First-principles data

We ran r2SCAN+D3(BJ) on AlSc3O6 in R-3, #148 (remark: without LO-TO splitting) and found that its highest zone-center phonon frequency is 717 cm⁻¹.

When HgSiTe in P3m1 is calculated with optB86b-vdW, the density of states within about 0.4 eV of the Fermi level is 0.341 states/eV per atom.

We ran optPBE-vdW on AgCu in P-3m1, #164 and found that its lowest optical phonon at the zone centre (negative if imaginary) is 48.33 cm⁻¹.

In experiments on unstrained AlP (zincblende, F-43m), the refractive index is 3 (at 500 nm). When zinc-blende AlP in F-43m (+2% uniaxial strain along [110], other dimensions held) is calculated with HSE06+BSE, the refractive index at 589 nm with excitons is 3.119.

When B4AsSb3 in R3m, #160 is calculated with DFT-LDA, the volume is 16.4 Å³ per atom.

When Hg3BeTeS3 in R3m, #160 is calculated with PBEsol+D3, the formation energy is -0.36 eV per atom.

We ran DFT (PBEsol) on cubic FeBaO3 and found that its density of states within about 0.2 eV of the Fermi level is 0.228 states/eV per atom, its spin polarisation near the Fermi level is -22.90 % and its largest spin moment on one atom is 2.755 μB.

We ran DFT (r2SCAN) on ordered AlP0.5As0.5 in Pmc2_1, #26 (remark: without LO-TO splitting) and found that its highest zone-center phonon frequency is 426 cm⁻¹.

When TlAlO2 in P63/mmc is calculated with DFT-LDA, the density of states within about 0.2 eV of the Fermi level is 0.094 states/eV per atom.

When Ga3PtCo2 in P4/mmm, #123 is calculated with r2SCAN+rVV10, the volume is 12.5 Å³ per atom.

Experiment gives Mn3Ge (Pm-3m) a = 3.802 Å (powder, X-ray Rietveld refinement). We ran DFT (r2SCAN) on L12 Mn3Ge in Pm-3m, #221 and found that its lattice constant a is 3.782 Å, its density is 7.290 g/cm³, its mean distance to the nearest neighbour is 2.674 Å, its shortest distance from Ge to its first shell of neighbours is 2.674 Å and its longest distance from Ge to its first shell of neighbours is 2.674 Å.

When Pb3Ge2Si in P3m1, #156 is calculated with r2SCAN+rVV10, the volume is 30.8 Å³ per atom.